crystal; symmetry; measured; theory; result
Pb2SbPO6; Fm-3m; -; MACE-MPA-0 (machine-learned potential); "elastic constant C11 197.8 GPa; elastic constant C12 114.7 GPa; elastic constant C44 -66.05 GPa"
AlN; P6₃/mmc; AlN (P63mc): volume = 10.43 Å³/atom (diffraction); MACE-MPA-0 (machine-learned potential); volume 8.4 Å³ per atom
Pt; -; C44 = 76.5 GPa (single crystal, 300 K), Poisson's ratio = 0.39 (298 K, annealed), longitudinal speed of sound = 3.96 km/s (polycrystal, 293 K), transverse speed of sound = 1700 m/s (298 K, approximate typical value), Debye temperature = 240 K (low-temperature value); GGA-PBE; "elastic constant C44 70.43 GPa; Poisson's ratio (Hill average) 0.390; longitudinal speed of sound in a polycrystal 4.002 km/s; transverse speed of sound in a polycrystal 1.701 km/s; elastic Debye temperature 228.8 K"
Ti₃InN₄; Pm3̄m; -; GGA-PBEsol; "Poisson's ratio (Hill average) 0.268; longitudinal speed of sound in a polycrystal 8.365 km/s; transverse speed of sound in a polycrystal 4.707 km/s; elastic Debye temperature 718.9 K"